Computed values

Q: What does G0W0 with spin-orbit coupling give for orthorhombic CaHfO3 (Pnma, orthorhombic)?
A: The calculated band gap is 6.8 eV.

Q: What does r2SCAN give for Hf2CuGa3 (P3m1, trigonal)?
A: The calculated band gap is 0.0 eV.

Q: What does DD-RSH-CAM with spin-orbit coupling give for LuAlO3 perovskite?
A: The calculated band gap is 9.1 eV.

In experiments on ZnAs (Pbca), the band gap is 0.9 eV (diffuse reflectance).
Q: What does an optimally tuned hybrid with spin-orbit coupling give for ZnAs (Pbca, orthorhombic)?
A: The calculated band gap is 0.8 eV.